Computed values

When BaSrTi2O6 (BST50) (space group P4/mmm, #123) is calculated with PBEsol, the average volume per atom is 12.2 Å³/atom.
When FeB-type manganese monoboride (biaxial ε_∥ = +3%, (001) plane) is calculated with PBEsol, the length of lattice vector a is 5.522 Å, the b-axis length is 3.052 Å, the lattice constant c is 4.003 Å, the density is 6.475 g/cc, the mean NN distance is 1.984 Å and the d_min(Mn–first shell) is 2.138 Å. When MnB (Pnma) is measured, a = 5.56, b = 2.977, c = 4.145 Å (diffraction, on the paper's own axes). When unstrained MnB (Pnma) is measured, the density is 6.12 g/cm³ (288 K).